monoclinic SnCSe$_{4}$ (C2/m) | MACE-MPA-0 (machine-learned potential) | atomic volume 27.8 Å^3/atom
Pb2HfTiO6 (P4mm) | DFT-PBE | atomic volume 13.8 Å^3/atom
orthorhombic Gd$_{2}$CrSbO$_{7}$ (Imma) | PBE+U | atomic volume 12.8 Å^3/atom
monoclinic Cu$_{2}$PdSn (P2$_{1}$/m), -0.5% biaxial strain in the (001) plane | DFT-r2SCAN | atomic volume 14.7 Å^3/atom
orthorhombic trinickel boride (Ni$_{3}$B) (Pnma), at 6 GPa | PET-OMat-S (machine-learned potential) | atomic volume 9.2 Å^3/atom; vs experiment: Ni3B (Pnma) at ambient pressure: volume 9.48 Å³/atom (293 K, diffraction)
trigonal Bi$_{3}$Te$_{2}$Se (P3m1), -0.8% biaxial strain in the (0001) plane | PET-MAD-S 1.6+D3(BJ) (machine-learned potential) | atomic volume 32.9 Å^3/atom
tetragonal GaAl$_{2}$P$_{3}$ (I$\bar{4}$m2) | GFN1-xTB (tight binding) | atomic volume 21.7 Å^3/atom
4H-germanium (P6$_{3}$/mmc), +1.5% biaxial strain in the (10-10) plane | Tersoff (force field) | atomic volume 23.2 Å^3/atom; vs experiment: unstrained Ge (Fd-3m): volume 22.64 Å³/atom (298 K, diffraction)
antifluorite dirubidium selenide (Fm$\bar{3}$m), at 1 GPa | DFT-r2SCAN | atomic volume 41.1 Å^3/atom; vs experiment: Rb2Se (Fm-3m) at ambient pressure: volume 42.97 Å³/atom (diffraction)
Mo2ReS5Se (P3m1) | PBE+D3(BJ) | atomic volume 17.6 Å^3/atom
hexagonal cadmium(II) telluride (CdTe) (P6$_{3}$/mmc) | SevenNet-0 (machine-learned potential) | atomic volume 29.4 Å^3/atom; vs experiment: CdTe (F-43m): volume 34.01 Å³/atom (diffraction)
rhombohedral BiFeO3 (R3c), -1% uniaxial strain along [11-20] | MACE-MPA-0 (machine-learned potential) (remark: not the ground state) | atomic volume 13.1 Å^3/atom; vs experiment: unstrained BiFeO3 (R3c): volume 12.47 Å³/atom (295 K, diffraction)